orthorhombic zinc silicon nitride (#33), applied [001]–[100] shear of +1.8% by DFT-r2SCAN → average nearest-neighbor distance 1.812 angstrom, shortest N–X distance (X in the first shell) 1.733 angstrom, longest N bond length in the first coordination shell 1.752 angstrom
Rh₇Sn (#225) by HSE12s (remark: doubtful) → electronic DOS in a window of about ±0.2 eV centered on the Fermi energy 0.883 states/eV per atom
ordered MnSb₀.₂As₀.₈ (#71) by DFT-HSE06 → computed bandgap energy 0.0 eV
Pb4ZnSe2Te3 (R3m), on the lattice of Pb4CdSe2Te3 by GFN1-xTB (tight binding) (remark: without LO-TO splitting) → highest optical phonon frequency at Γ 174 cm⁻¹
Co₂FeAl (#225), biaxially strained by -2% in the (001) plane by DFT (LDA) → electronic DOS in a window of about ±0.2 eV centered on the Fermi energy 0.609 states/eV per atom, avg. Fermi velocity vF 3.234 10⁵ m/s, spin polarization near the Fermi level -27.15 %, maximum site-projected spin moment 2.525 Bohr magnetons, energy relative to the unstrained structure 8.043 meV per atom, mean biaxial stress (tension positive) -5.442 GPa; vs observed: CoFe0.5Al0.5 (Pm-3m): ordered moment = 2.68 μB (film, 10 nm, for Fe, 300 K, XMCD sum rules)
In5GaAlAsSb6 (Cm) by DFT-PBEsol → ΔEf -0.1 eV/atom
HfRhCo₄ (#216), with the lattice vectors of NbRhCo₄ by MACE-MPA-0 (machine-learned potential) → lowest optical-branch frequency at the BZ center (negative for an imaginary mode) 108.2 cm⁻¹
MgTl₂Cl₄ (#12) by DFT-r2SCAN → direction-averaged optical dielectric constant 3.709, orientationally averaged refractive index in the long-wavelength limit 1.926
SnPb₅SiC (#82) by DFT-r2SCAN → ΔEf 0.6 eV/atom
Zr₂CN (#156) by optB88-vdW (remark: doubtful: it includes the strain energy of another functional's geometry) → ΔEf -1.6 eV/atom
Mg₄LaY (#216), -4.5% (110) biaxial strain, out-of-plane dimension fixed by DFT-HSE06 (remark: without LO-TO splitting) → highest optical phonon frequency at Γ 355 cm⁻¹
Na2TeBr3Cl3 (Cm) by HSE12 → me* 1.11 m₀
Na₂Tl₃Br₅ (#12) by evGW0@r2SCAN → computed direct gap Eg,dir 4.601 eV
ordered BeSn₀.₅Si₀.₅P₂ (#82) by SG4 → mh* (harmonic average over directions) 0.256 m₀
BeZr (Cmcm) by DFT-PBEsol → compression modulus 107 GPa
ordered Mg₀.₂₅Cd₀.₇₅S₀.₇₅Se₀.₂₅ (#156), at 1 GPa by DFT-PBEsol (remark: without LO-TO splitting) → highest optical phonon frequency at Γ 324 cm⁻¹
AgGa₂Zn₅ (#12), with the lattice vectors of AgGa₂Al₅ by DFT-r2SCAN → electronic DOS in a window of about ±0.2 eV centered on the Fermi energy 0.292 states/eV per atom
Fr₃CsAt₄ (#229) by r2SCANh → enthalpy of mixing ΔH_mix from the Pm-3m end members FrAt and CsAt 0.647 meV per atom
niobium arsenide (NbAs) (#109), biaxially strained by +2.4% in the (100) plane by DFT-r2SCAN → volume per atom 18 Å^3/atom; vs observed: unstrained NbAs (I41md): volume = 17.39 Å³/atom (diffraction)
FrBiF₆ (#148) by DFT-r2SCAN → lowest optical-branch frequency at the BZ center (negative for an imaginary mode) 54.37 cm⁻¹, direction-averaged optical dielectric constant 2.260, orientationally averaged refractive index in the long-wavelength limit 1.503, birefringence (ne − no) 0.010
MgRuGa (#107) by DFT-HSE06 (remark: without LO-TO splitting) → highest optical phonon frequency at Γ 325 cm⁻¹
CdPb₃Te₄ (#25) by DFT-r2SCAN → volume per atom 34 Å^3/atom
Rb2CuAgZn2Se4 (C2/m), -0.8% uniaxial strain along [100] by DFT-PBEsol → lowest optical-branch frequency at the BZ center (negative for an imaginary mode) 13.25 cm⁻¹, direction-averaged optical dielectric constant 5.843, orientationally averaged refractive index in the long-wavelength limit 2.417
Mg₃Sn₂Se₅ (#166), with the lattice vectors of Mg₃Zn₂Se₅ by SOGGA → computed bandgap energy 0.0 eV
Ga₂AlN₂P (#44), biaxially strained by +0.8% in the (001) plane by DFT (LDA) → computed bandgap energy 0.2 eV
CsCl-type RhZr by DFT (LDA) → electronic DOS in a window of about ±0.2 eV centered on the Fermi energy 0.950 states/eV per atom, avg. Fermi velocity vF 5.511 10⁵ m/s
Y₂RuP (#38) by DFT-HSE06 → computed bandgap energy 0.0 eV
LiTiRhSi (#216) by rSCAN → ΔEf -0.8 eV/atom
HfMoS₃Te (#156), at 1 GPa by MS-PBEl → electronic DOS in a window of about ±0.2 eV centered on the Fermi energy 0.606 states/eV per atom
LiBS2 (I-42d) by vdW-DF2 → mh* (harmonic average over directions) 0.534 m₀, Hill shear modulus 40.83 GPa, Hill-averaged Young's modulus 102.2 GPa, elastic stiffness c11 124.4 GPa, elastic stiffness c12 28.12 GPa
ordered SrZn₀.₅Cd₀.₅OTe (#8) by DFT-HSE06 → ΔEf -1.7 eV/atom
TiNbSiC (#186) by PET-MAD-S 1.6 (machine-learned potential) → volume per atom 13 Å^3/atom